First-principles data

Compound; Space group; System; Method; Remark; Result; lab value
Al₃B₂As₅; Imm2, No. 44; -; PET-MAD-S 1.6 (machine-learned potential); -; "polycrystalline shear modulus in the Voigt-Reuss-Hill approximation 61.52 GPa; E_Hill 148.7 GPa; Poisson's ratio νH in the Hill approximation 0.209; estimated Vickers hardness (empirical correlation) 9.290 GPa; longitudinal sound speed in the polycrystalline material 6.323 km/s; transverse wave speed cT in a polycrystalline solid 3.836 km/s"; -
Al₃Cu₃Ir₂; P-62m, No. 189; -; SevenNet-l3i5 (machine-learned potential); -; "c44 44.60 GPa; Poisson's ratio νH in the Hill approximation 0.368; longitudinal sound speed in the polycrystalline material 4.333 km/s; transverse wave speed cT in a polycrystalline solid 1.978 km/s; θD^el 272.9 K"; -
ordered ZrIn₀.₅Al₀.₅; P4/mmm, No. 123; -1% (100) biaxial strain; r²SCAN; without LO-TO splitting; top zone-centre optical mode 314 cm⁻¹; -
ZnSr₂Se₂F₂; P-4m2, No. 115; cell parameters taken from Sr₂ZnTe₂F₂; SevenNet-l3i5 (machine-learned potential); without LO-TO splitting; top zone-centre optical mode 241 cm⁻¹; -
TaAlPb₂O₆; Fm-3m, No. 225; -; GAM; -; "relative permittivity εr (electronic contribution, averaged over directions) 6.133; orientationally averaged refractive index in the long-wavelength limit 2.477; refractive index difference ne − no 0.000"; -
VWGe2Si2; P4mm; -; r²SCAN; -; "phonon-limited in-plane resistivity ρab at 300 K 15.12 micro-ohm cm; phonon resistivity ρph parallel to c at T = 300 K 45.16 micro-ohm cm; λep 0.201; average distance an electron travels between collisions at 300 K 10.82 nm"; -
PtPd₂TcO₆; Cmmm, No. 65; -; PBEsol; -; θD^el 300.4 K; -
Cu₄Ti₃Si₂; P-62m, No. 189; -; PBEsol; -; volume 13.3 Å^3/atom; -
Cs₂PoI₆; I4/m, No. 87; -; PET-MAD-S 1.6 (machine-learned potential); doubtful; volume 47.4 Å^3/atom; Cs2PoI6 (Fm-3m): volume 45.52 Å³/atom (diffraction)
ZnLa₂BaTe₅; I4/mcm, No. 140; -; r²SCAN; without LO-TO splitting; top zone-centre optical mode 210 cm⁻¹; -
Lu2InSn3O6; C2/m; -2% biaxial strain in the (010) plane; HSE06; doubtful; energy relative to the unstrained structure 9.499 meV per atom; -
GaLa₂Si₃; Pmm2, No. 25; -; mBEEF; -; volume 21.7 Å^3/atom; -
Ca₆La₃SrK₂; I4mm, No. 107; -; HSE06; -; volume 48.2 Å^3/atom; -
SnO2; C2/m; -; PET-OMat-S (machine-learned potential); -; volume 14.6 Å^3/atom; SnO2 (P42/mnm): volume 11.97 Å³/atom (diffraction)
HfZnN₂; I-42d, No. 122; -; r²SCAN+D3(BJ); -; static relative permittivity 11.2; -
Mg₂K₃F₇; I4/mmm, No. 139; -; r²SCAN+D3(BJ)-ATM; -; reciprocal of the direction-averaged inverse hole effective mass 3.501 m0; -
AlW₅N₆; P3m1, No. 156; -; PET-OMat-S (machine-learned potential); without LO-TO splitting; top zone-centre optical mode 893 cm⁻¹; -
InGa2AlP4; P-42m; on the lattice of InGa2AlAs4; HSE06; -; calculated direct band gap 1.706 eV; -
InB6P7; Imm2; -; r²SCAN+D3(BJ)-ATM; -; calculated bandgap energy 0.00 eV; -
Sn₂LiNaCl₆; R3, No. 146; -; PBEsol; -; "minimum optical phonon frequency ω_min at the Γ point (imaginary modes negative) 55.31 cm⁻¹; relative permittivity εr (electronic contribution, averaged over directions) 3.895; orientationally averaged refractive index in the long-wavelength limit 1.974; refractive index difference ne − no -0.011"; -
NbTiGe; Ima2, No. 46; -; HSE06; -; calculated bandgap energy 0.00 eV; -
Ni₂FeTe₄; C2/m, No. 12; +3% (001) biaxial strain; r²SCAN+rVV10; -; volume 20.4 Å^3/atom; -
SnInSr; P6₃mc, No. 186; cell parameters taken from SrHgSn; TASK; -; electronic density of states near the Fermi level (within about 0.2 eV) 0.653 states/eV per atom; -
Sr4BiAs; Cmcm; -; PBEsol; -; bulk modulus B0 30 GPa; -